With PBEsol+DMFT, we obtain for MgLaNi2Al2 (space group #164) a theoretical bandgap energy of 0.00 eV.
Calculations on MgCdSe2 (space group #12) with HSE06 yield a theoretical bandgap energy of 1.07 eV.
With LDA, we obtain for Sc2Zr3Co2 (space group #12) (under 6 GPa) a theoretical bandgap energy of 0.00 eV.
Measurements on N2 (Pa-3) find an optical gap of 8.5 eV (film, 6 K, VUV absorption). With LDA, we obtain for N (nitrogen) (space group #194) (under 1.5 GPa) a theoretical bandgap energy of 5.72 eV.
Calculations on Pb2La2ZnW2O12 (space group #148) with HSE06 yield a theoretical bandgap energy of 4.09 eV.
Calculations on SnGe (space group #12) (under biaxial strain of -3.6% in the (010) plane, other dimensions fixed) with revTPSS yield a theoretical bandgap energy of 0.00 eV.
Calculations on Cu2SnBi (space group #164) (P-3m1-type order, 50% pairs of dissimilar atoms) with N12 yield a theoretical bandgap energy of 0.00 eV.
With HSE06, we obtain for Mn2ClI5 (space group Amm2) a theoretical bandgap energy of 0.00 eV.
With HISS, we obtain for Ca3MgC6 (space group #6) a theoretical bandgap energy of 2.10 eV.
With HSE03, we obtain for Fe2AgGa3 (space group #123) (remark: doubtful: it relaxed to a cell whose proportions differ from the given one's by over 8%) a theoretical bandgap energy of 0.00 eV.
With PBEsol+SOC, we obtain for Fe6SiGe (space group #123) (AFM stacking of FM (100) layers) a theoretical bandgap energy of 0.00 eV.
With r²SCAN+D3(BJ), we obtain for B5PAs3Sb (space group #160) (biaxial ε_∥ = +0.5%, (0001) plane) a theoretical bandgap energy of 0.67 eV.
Calculations on CS2 (carbon disulphide) (space group #64) (under 4 GPa) with GW (G0W0 from r²SCAN) yield a theoretical bandgap energy of 4.22 eV.
Calculations on Mo4Te5S3 (space group Cm) (+4.5% shear strain between [001] and [010]) with DD-r²SCANH yield a theoretical bandgap energy of 0.99 eV.
With PBEsol+DMFT, we obtain for Cs2MnF2I4 (space group #139) a theoretical bandgap energy of 0.39 eV.
With r2SCAN, we obtain for In4AlAs5 (space group #8) (biaxial ε_∥ = +1.5%, (100) plane) a theoretical bandgap energy of 0.36 eV.
Calculations on L10 VIr with mTASK yield a theoretical bandgap energy of 0.00 eV.
With HSE06+D3, we obtain for In2O2ClBr (space group #25) (fixed Tl2O2ClBr cell) a theoretical bandgap energy of 3.31 eV.
With HSE06, we obtain for Na2Li4Ac2BiSb3 (space group #8) a theoretical bandgap energy of 0.78 eV.
With PBEsol, we obtain for CoPtAl2 (space group P1) a theoretical bandgap energy of 0.00 eV.
With HSE06, we obtain for HfZrCo2Pt2Zn2 (space group #115) a theoretical bandgap energy of 0.00 eV.
Calculations on C26H16O2 (space group #14) (under biaxial strain of +3% in the (010) plane, other dimensions fixed) with B1WC yield a theoretical bandgap energy of 2.77 eV.
Calculations on BaCa2Sn4 (space group #71) with AM05 yield a theoretical bandgap energy of 0.00 eV.
Calculations on LaYTa2O8 (space group #3) (strained +2.4% in shear between [010] and [001]) with HSE06 yield a theoretical bandgap energy of 5.61 eV.
Calculations on Sn3CdS4 (space group #221) (biaxial ε_∥ = -2.4%, (001) plane) with r2SCAN yield a theoretical bandgap energy of 0.00 eV.
Measurements on YCuO2 (phase not stated) find an optical gap of 3.5 eV. With r2SCAN, we obtain for 2H-YCuO2 a theoretical bandgap energy of 3.01 eV.
With HSE06, we obtain for H4Hg2N2BrCl (space group Pmm2) (-1.2% biaxial strain in the (001) plane) a theoretical bandgap energy of 3.54 eV.
In experiments on Ni3In (P63/mmc), the band gap is 0 eV (a metal, no gap). Calculations on Ni3In (space group #194) with HSE12s yield a theoretical bandgap energy of 0.00 eV.
Calculations on Y2GeCl2 (space group #166) with revM06 yield a theoretical bandgap energy of 1.65 eV.
With ωB97X, we obtain for Cu4CdHgBr8 (space group #38) a theoretical bandgap energy of 6.50 eV.
Measurements on unstrained Al2Te3 (phase not stated) find a band gap of 2.5 eV. With CAM-B3LYP, we obtain for Al2Te3 (space group Imm2) (on the lattice of Ga2Te3) a theoretical bandgap energy of 4.20 eV.
With PBEsol+SOC, we obtain for La2FeO4 (space group #139) a theoretical bandgap energy of 0.00 eV.